Simulation summary

GGA-PBEsol gives HfW₄C₅ (space group #166) a mean atomic volume of 10.6 Å3/atom. GGA-PBE gives BaCoSO (space group Cmcm) (-1% biaxial strain in the (100) plane) a mean atomic volume of 19.1 Å3/atom. PET-MAD-S 1.6 (machine-learned potential) gives rock salt SrS (space group #225) (+2% uniaxial strain along [001]) a mean atomic volume of 28.0 Å3/atom. Experimentally, unstrained SrS (Fm-3m) has a volume of 27.14 Å³/atom (diffraction). GGA-PBEsol gives ThCr2Si2-type SrPd₂Sb₂ (space group #139) (+1.5% biaxial strain in the (001) plane) a mean atomic volume of 23.5 Å3/atom. GGA-PBEsol predicts that HoIr2Sn2 (space group I4/mmm) has a mean atomic volume of 20.9 Å3/atom. GGA-PBEsol gives SnZrS₂ (space group #166) (at 1 GPa) a mean atomic volume of 21.1 Å3/atom. LDA gives vacancy-ordered double perovskite Cs₂TeI₆ a mean atomic volume of 40.8 Å3/atom. GGA-PBE predicts that WPb₂ (space group #181) has a mean atomic volume of 22.8 Å3/atom.